{"formula": "Fe₆AlSi", "sg": "No. 123", "xc": "r²SCAN", "cell volume per atom [Å^3/atom]": 12}
{"formula": "MgV₆O₅F₁₉", "sg": "No. 1", "xc": "r2SCAN+U+rVV10", "cell volume per atom [Å^3/atom]": 12}
{"formula": "Sc₁₀Ga₃Te₃", "sg": "No. 189", "xc": "r²SCAN", "cell volume per atom [Å^3/atom]": 22}
{"formula": "Sr₂Pt₅B₄", "sg": "No. 12", "xc": "r²SCAN", "cell volume per atom [Å^3/atom]": 15}
{"formula": "ordered Hf₂Ge₀.₅Si₀.₅", "sg": "No. 97", "xc": "r²SCAN", "cell volume per atom [Å^3/atom]": 19}
{"formula": "Ag₄NiF₆", "sg": "No. 128", "xc": "r2SCAN+U", "cell volume per atom [Å^3/atom]": 14}
{"formula": "Ca₂MgPtAl₃Ge₂", "sg": "No. 38", "xc": "r²SCAN", "cell volume per atom [Å^3/atom]": 19}
{"formula": "ordered Sc₃Ga₀.₂₅Al₀.₇₅", "sg": "No. 123", "xc": "r²SCAN", "cell volume per atom [Å^3/atom]": 22}
{"formula": "Tl₂PbSn", "sg": "No. 99", "xc": "r2SCAN+rVV10", "cell volume per atom [Å^3/atom]": 29}
{"formula": "Sc₆Rh₂Pd", "sg": "No. 69", "xc": "r²SCAN", "cell volume per atom [Å^3/atom]": 20}
{"formula": "Ni2CuAgN", "sg": "P4/mmm", "xc": "r²SCAN", "cell volume per atom [Å^3/atom]": 11}
{"formula": "Ca₂Ag₆Ga₃", "sg": "No. 189", "xc": "r²SCAN", "cell volume per atom [Å^3/atom]": 21}
{"formula": "RhPt4Cu7", "sg": "P-3m1", "xc": "r²SCAN", "cell volume per atom [Å^3/atom]": 13}
{"formula": "Li₃MnTaO₆", "sg": "No. 5", "xc": "r2SCAN+U", "cell volume per atom [Å^3/atom]": 10}
{"formula": "Zr₄GaAlC₂", "sg": "No. 187", "xc": "r²SCAN", "cell volume per atom [Å^3/atom]": 17}
{"formula": "LaAsO₃", "sg": "No. 166", "xc": "r2SCAN+rVV10", "cell volume per atom [Å^3/atom]": 19}
{"formula": "SrPtZnGe₂", "sg": "No. 119", "xc": "r²SCAN", "cell volume per atom [Å^3/atom]": 20}
{"formula": "Sr2ZnGe2", "sg": "C2/m", "xc": "r²SCAN", "cell volume per atom [Å^3/atom]": 25}
{"formula": "Zr₂Co₃Ge₄", "sg": "No. 64", "xc": "r²SCAN", "cell volume per atom [Å^3/atom]": 14}
{"formula": "C7H6ClN5Zn", "sg": "P21/c", "xc": "r2SCAN+rVV10", "cell volume per atom [Å^3/atom]": 12}
{"formula": "Ti₂Co₅AlB₂", "sg": "No. 127", "xc": "r²SCAN", "cell volume per atom [Å^3/atom]": 10}
{"formula": "ScIr₃B", "sg": "No. 221", "measured": "volume = 12.79 Å³/atom (diffraction)", "xc": "r²SCAN", "cell volume per atom [Å^3/atom]": 14}
{"formula": "Ba₂Pt₆BP", "sg": "No. 166", "xc": "r²SCAN", "cell volume per atom [Å^3/atom]": 19}
{"formula": "La₆Mg₂CO", "sg": "No. 225", "xc": "r²SCAN", "cell volume per atom [Å^3/atom]": 28}
{"formula": "PdPt₅Cu₆", "sg": "No. 10", "xc": "r²SCAN", "cell volume per atom [Å^3/atom]": 13}
{"formula": "Cu₃Te₂", "sg": "No. 113", "xc": "r²SCAN", "cell volume per atom [Å^3/atom]": 20}
{"formula": "Co₂PdSn₄", "sg": "No. 166", "xc": "r²SCAN", "cell volume per atom [Å^3/atom]": 19}
{"formula": "Ca₂(O₂)Br₃", "sg": "No. 12", "xc": "r2SCAN+rVV10", "cell volume per atom [Å^3/atom]": 23}
{"formula": "YPS₄", "sg": "No. 14", "measured": "YPS4 (I41/acd): volume = 22.47 Å³/atom (diffraction)", "xc": "r2SCAN+rVV10", "cell volume per atom [Å^3/atom]": 24}
{"formula": "C₂H₆N₄O", "sg": "No. 14", "measured": "volume = 9.18 Å³/atom (diffraction)", "xc": "r2SCAN+rVV10", "cell volume per atom [Å^3/atom]": 9}
{"formula": "YHBr₃", "sg": "No. 13", "xc": "r2SCAN+rVV10", "cell volume per atom [Å^3/atom]": 32}
{"formula": "Ca4MnN4", "sg": "Pnma", "xc": "r²SCAN", "cell volume per atom [Å^3/atom]": 16}